CSi3 [Pmn21] was studied in DFT (PBEsol) (remark: doubtful), where its DOS near E_F (about ±0.2 eV) equals 0.113 states/eV per atom.

Within PW91, LiCaZn2 [F-43m] is found to have a volume of 19.3 A^3/atom.

Within DFT (PBEsol), Ru2NiAl3 [Pmmm] (+2.25% strain applied along the [100] axis) is found to have a DOS near E_F (about ±0.4 eV) of 0.376 states/eV per atom.

CuSe [F-43m] was studied in PBE+D4, where its K_0 equals 78 GPa.

Within DFT (PBE), MnVO4 [Cmmm] (ε_biax = +1% in the (001) plane) is found to have a unit-cell parameter a of 6.418 angstrom, a unit-cell parameter b of 6.500 angstrom, a unit-cell edge length c of 2.842 angstrom, a ρ_calc of 4.759 g/cc, an avg. NN distance r_NN of 1.908 angstrom and a d_min(V–first shell) of 1.910 angstrom.

CsRb2MnF7 [P4/mbm] was studied in DFT (r2SCAN), where its net magnetic moment μ equals 0.27 μB per atom.

Nb2WCN2 [P3m1] was studied in SevenNet-0 (machine-learned potential), where its wavenumber of the lowest-lying optical phonon at the Brillouin zone centre (negative if imaginary) equals 87.23 cm-1.

Ta2CSi [R-3m] was studied in PET-OMat-S (machine-learned potential), where its VRH shear modulus G equals 31.79 GPa, its modulus of elasticity (Hill average) equals 90.49 GPa, its stiffness matrix element C11 equals 254.9 GPa, its stiffness matrix element C12 equals 141.5 GPa, its stiffness matrix element C13 equals 175.6 GPa and its stiffness matrix element C33 equals 299.1 GPa.

Within DFT (PBEsol), In6AlP3Sb4 [R3m] is found to have a ΔH_f of -0.09 eV/atom.

Within GFN1-xTB (tight binding), NbS [F-43m] is found to have a volume of 22.4 A^3/atom. Experimentally, NbS (P-6m2) has a volume of 15.55 Å³/atom (diffraction).

MnNi3 [P4/mmm] (+1.6% uniaxial strain along [001], other dimensions held) was studied in DFT (PBE), where its maximum local spin moment equals 2.979 Bohr magnetons, its energy relative to the unstrained structure equals 2.113 meV per atom and its uniaxial tensile stress (negative in compression) equals 3.751 GPa. When unstrained MnNi3 (Pm-3m) is measured, the ordered moment is 3.18 μB (powder, for Mn, ordered, W = 0.905, neutron diffraction).

Within DFT (LDA), In4Se3S [Pm] is found to have a volume of 27.2 A^3/atom.